When Mo₂WNbSe₈ (space group #25) is calculated with optB88-vdW (remark: doubtful), the DOS near EF (about ±0.4 eV) is 0.263 states/eV per atom.

When V₅Fe₂Li₅O₁₂ (space group #5) is calculated with r²SCAN, the magnetic moment per atom is 0.1 Bohr magnetons per atom.

When Ru₂P (space group #225) is calculated with optB86b-vdW, the bulk modulus B is 257 GPa.

We ran LAK on MoIrSiGe (space group Pmm2) (at 9 GPa) and found that its DOS near EF (about ±0.4 eV) is 0.468 states/eV per atom.

We ran rigid-ion Morse (force field) on TiSnBa₂O₆ (space group #123) (at 4 gigapascals) and found that its volume is 13 Å3/atom.

We ran PET-MAD-S 1.6 (machine-learned potential) on delta-TiH₂ (+1.2% [111] uniaxial strain) and found that its lowest optical phonon frequency at Γ (imaginary shown as negative) is 1116 cm^-1.

We ran PW91 on Rb2PbO3 (space group Cmc21) (-3% biaxial strain in the (001) plane) and found that its computed smallest direct gap is 1.354 eV.

We ran PBE+D3(BJ) on Na (space group #225) and found that its computed VBM–CBM gap is 0.0 eV. In experiments on Na (bcc, Im-3m), the band gap is 0 eV (a metal, no gap).

When WSeS (space group P-3m1) is calculated with GFN1-xTB (tight binding), the volume is 18 Å3/atom.

We ran r2SCAN+rVV10 on 1T-TiSe₂ (at 4.5 gigapascals) and found that its DOS near EF (about ±0.2 eV) is 0.235 states/eV per atom and its mean Fermi velocity ⟨vF⟩ is 4.012 10⁵ m/s.

When IrSb3 (space group Im-3) (on the lattice of CoSb3) is calculated with HSE06, the computed smallest direct gap is 1.041 eV.

When TlCsIF₂ (space group #44) is calculated with PBEsol, the volume is 29 Å3/atom.

When In₂Ge₂O₇ (space group #227) is calculated with r²SCAN, the volume is 10 Å3/atom. In experiments on In2Ge2O7 (C2/m), the volume is 12.54 Å³/atom (diffraction).

When NbCrO₄ (space group #63) is calculated with PBEsol (remark: not the ground state), the electron effective mass is 0.81 m0.

We ran PET-OMat-S (machine-learned potential) on Sn₈AuSb (space group #21) and found that its formation energy is 0.0 eV per atom.

When Cr₂GdKO₆ (space group #123) (keeping the KGdMo₂O₆ lattice) is calculated with PBE (remark: doubtful), the spin polarisation near the Fermi level is 100 %.

We ran r²SCAN on In6Al2P7As (space group P3m1) and found that its volume is 25 Å3/atom.

We ran r²SCAN on K3CrV2O8 (space group P-3m1) and found that its magnetic moment per atom is 0.0 Bohr magnetons per atom.

We ran r²SCAN on an ultrathin sheet of PtHfS₂Se₂ (biaxial strain ε∥ = +0.8%) and found that its electron effective mass is 0.39 m0.

When AlAgSi₂N₄ (space group #82) is calculated with PBE+D3(BJ), the electron effective mass is 0.33 m0.

When MoWP₃N (space group #8) is calculated with PET-MAD-S 1.6 (machine-learned potential), the bulk modulus B is 161 GPa.

When an ultrathin sheet of PtSn₂S₄Se₂ is calculated with PBEsol, the electron affinity is 4.8 eV.

When 2H-SiC (space group P63mc) (+2% biaxial strain in the (11-20) plane) is calculated with LDA, the volume is 10 Å3/atom. In the lab, unstrained SiC (P63mc) shows a volume of 10.34 Å³/atom (diffraction).

When YTe (space group P63/mmc) is calculated with PBE, the formation energy is -1.3 eV per atom.

We ran PET-MAD-S 1.6 (machine-learned potential) on rock-salt PbSe (space group Fm-3m) and found that its shear modulus (VRH average) is 22.05 GPa, its Hill Young's modulus EH is 57.24 GPa, its stiffness matrix element C11 is 111.2 GPa, its stiffness matrix element C12 is 15.26 GPa, its stiffness matrix element C44 is 12.32 GPa and its Poisson's ratio (Voigt–Reuss–Hill average) is 0.298. As measured, PbSe (Fm-3m) has a shear modulus of 25.3 GPa (300 K, from measured sound speeds, ultrasonic pulse-echo), a Young's modulus of 65.2 GPa (300 K, from measured sound speeds, ultrasonic pulse-echo), a C11 of 123.7 GPa (rock salt, 298 K), a C12 of 19 GPa (300 K), a C44 of 15.91 GPa (298 K) and a Poisson's ratio of 0.28.

We ran PBEsol on NiO (space group #166) (+2.4% [0001] uniaxial strain) and found that its maximum local spin moment is 1.264 μ_B, its ΔE vs. the undeformed cell is 2.266 meV per atom and its uniaxial stress σ (positive in tension) is 3.602 GPa. When unstrained NiO (rhombohedral, R-3m) is measured, the ordered moment is 2 μB (for Ni, neutron diffraction).

We ran WC on ordered K₀.₅Cs₀.₅Cl₀.₅I₀.₅ (space group #123) (remark: doubtful) and found that its directional harmonic mean hole mass ⟨1/mh*⟩⁻¹ is 0.982 m0.

We ran MACE-MPA-0 (machine-learned potential) on HfZrO4 (space group Cmmm) and found that its energy difference ΔE with respect to the P21 phase is 34.40 meV per atom.

When Ca₂Mg₄PBi₃ (space group #8) is calculated with HSE06@PBE, the computed VBM–CBM gap is 1.1 eV.

We ran rigid-ion Morse (force field) on 2H-AlCuO₂ (-1.5% [0001] uniaxial strain) (remark: without LO-TO splitting) and found that its ω_max(Γ) is 1042 cm^-1. In experiments on unstrained AlCuO2 (delafossite 3R, R-3m), the highest zone-centre phonon is 773 cm⁻¹ (powder, 300 K, Raman spectroscopy).

When ordered Ge₀.₃₇₅Si₀.₆₂₅ (space group #25) ((001) plane strained biaxially by +2%) is calculated with r²SCAN, the ΔE vs. the undeformed cell is 8.586 meV per atom and the mean in-plane normal stress in the tension-positive convention is 3.188 GPa.

When C54 TiGe₂ (space group #70) ((001) plane strained biaxially by -0.75%) is calculated with r²SCAN, the unit-cell parameter a is 5.006 Å, the unit cell dimension b is 8.558 Å, the unit-cell parameter c is 8.767 Å, the mass density is 6.830 g/cc, the average distance from each atom to its closest neighbor is 2.620 Å and the shortest center-to-vertex distance in the Ge coordination polyhedron is 2.620 Å. Measurements on TiGe2 (Fddd) find a = 8.611, b = 5.031, c = 8.789 Å (powder XRD, on the paper's own axes). Measurements on unstrained TiGe2 (TiSi2 type, Fddd) find a density of 6.69 g/cm³ (X-ray).